Computed values

Crystal	Symmetry	System	Functional	Remark	Result	observed
MnAu2Ga	Pmmm	-	HSE	doubtful: it includes the strain energy of another functional's geometry	E_f -0.24 eV/atom	-
Hf2TiW3C2	P3m1	+2.25% biaxial strain in the (0001) plane	r²SCAN	-	density of states within about 0.2 eV of the Fermi energy 0.879 states/eV per atom; strain energy E_s 17.18 meV/atom; average in-plane stress (tensile positive) 8.181 GPa	-
GeH4	P212121	-	rev-vdW-DF2	-	lattice constant a 4.526 Å; b lattice parameter 7.337 Å; lattice parameter c 8.113 Å; density ρ 1.890 g/cc; average distance from each atom to its closest neighbor 1.535 Å; minimum distance from Ge to any other atom 1.534 Å	a = 4.539 Å (5 K, neutron powder diffraction, on the paper's own axes)
ZrV2Te4	C2/m	on the lattice of TiV2Te4	r²SCAN	-	density of states within about 0.2 eV of the Fermi energy 0.552 states/eV per atom; spin polarization near the Fermi level 48.66 %; largest on-site spin moment 1.954 μB	-
Ba4ZrTaRu2O12	R-3m	-1% biaxial strain in the (0001) plane	GGA-PBEsol	-	largest on-site spin moment 0.868 μB; strain energy E_s 1.969 meV/atom; average in-plane stress (tensile positive) -2.268 GPa	-
MgHg2ZnTe4	I-4	-	MACE-MPA-0 (machine-learned potential)	-	E_f -0.43 eV/atom	-
Hf2MoSiC4	P3m1	-	HSE	-	theoretical bandgap 0.00 eV	-
Ti6MoCu	I4/mmm	-	SG4	-	density of states within about 0.4 eV of the Fermi energy 1.287 states/eV per atom	-